At the PBE+D3(BJ) level, WReS<sub>2</sub>Te<sub>2</sub> (No. 187) shows an atomic volume of 20.8 Å^3/atom.

At the r2SCAN level, GeSiO4 (Cmmm) shows an atomic volume of 8.6 Å^3/atom.

At the PET-OMat-S (machine-learned potential) level, ordered Mg<sub>0.5</sub>Hg<sub>0.5</sub>S (No. 115) shows an atomic volume of 24.9 Å^3/atom.

According to BLYP+D3, wurtzite GaP has an atomic volume of 21.5 Å^3/atom. Experimentally, GaP (F-43m) has a volume of 20.24 Å³/atom (diffraction).

According to PBEsol, CsBrF6 (R-3) (-1.5% uniaxial strain along [0001]) has an atomic volume of 18.1 Å^3/atom. Experimentally, unstrained CsBrF6 (R-3) has a volume of 17.48 Å³/atom (diffraction).

At the PBE level, Ta<sub>2</sub>NbSi<sub>6</sub> (No. 21) shows an atomic volume of 14.7 Å^3/atom.

According to CHGNet 0.3.0 (machine-learned potential), GeO<sub>2</sub> (No. 141) has an atomic volume of 10.9 Å^3/atom. Experiment gives GeO2 (P42/mnm) a volume of 9.26 Å³/atom (diffraction).

At the PBE level, Sn2GeSi3N8 (Pm) (+1.2% uniaxial strain along [001]) shows an atomic volume of 12.7 Å^3/atom.

At the r2SCAN level, Ti2MoN3 (Immm) (at 8 GPa) shows an atomic volume of 9.5 Å^3/atom.

At the PET-MAD-S 1.6 (machine-learned potential) level, NbWMoSi<sub>6</sub> (No. 42) shows an atomic volume of 13.7 Å^3/atom.

At the PBE level, fluorite-type LaH<sub>2</sub> (No. 225) shows an atomic volume of 15.1 Å^3/atom. Experimentally, it has a volume of 15.00 Å³/atom (diffraction).

According to PET-OMat-S (machine-learned potential), Pb<sub>2</sub>GaVO<sub>6</sub> (No. 123) (P = 4 GPa) has an atomic volume of 11.9 Å^3/atom.

At the PBEsol level, Ag<sub>2</sub>In (No. 194) shows an atomic volume of 18.4 Å^3/atom.

According to GFN1-xTB (tight binding), Ti<sub>3</sub>SiO<sub>8</sub> (No. 10) (under biaxial strain of -2.4% in the (001) plane) has an atomic volume of 8.7 Å^3/atom.

According to SevenNet-l3i5 (machine-learned potential), TaNb<sub>2</sub>VO<sub>10</sub> (No. 99) has an atomic volume of 18.6 Å^3/atom.

According to PBE, Fe<sub>2</sub>OF<sub>3</sub> (No. 63) (under biaxial strain of -0.5% in the (001) plane) (remark: not the ground state) has an atomic volume of 12.0 Å^3/atom.

At the PBEsol level, ordered Cd<sub>2</sub>PbSe<sub>0.5</sub>S<sub>2.5</sub> (No. 156) shows an atomic volume of 28.1 Å^3/atom.

At the PBEsol level, Sn<sub>2</sub>Si<sub>4</sub>C<sub>5</sub>Ge (No. 6) (uniaxial [100] strain of -1.2%) shows an atomic volume of 13.1 Å^3/atom.

According to PBE+D3(BJ), Hf<sub>2</sub>ZrS<sub>2</sub>Se<sub>4</sub> (No. 8) (P = 4 GPa) has an atomic volume of 21.5 Å^3/atom.

According to rev-vdW-DF2, ordered GeS<sub>0.25</sub>Se<sub>0.5</sub>Te<sub>0.25</sub> (No. 6) has an atomic volume of 24.1 Å^3/atom.

According to r2SCAN, Hf<sub>2</sub>N (No. 136) has an atomic volume of 15.3 Å^3/atom.

According to AM05, PbZnF4 (Cmc21) has an atomic volume of 14.3 Å^3/atom.

According to PBEsol, LuNi<sub>4</sub>Sn (No. 216) has an atomic volume of 13.6 Å^3/atom. Experimentally, it has a volume of 14.18 Å³/atom (diffraction).

At the PBE level, cubic ReO<sub>3</sub> (No. 221) (uniaxial [001] strain of +1%) shows an atomic volume of 13.7 Å^3/atom. In the lab, unstrained ReO3 (Pm-3m) shows a volume of 13.02 Å³/atom (diffraction).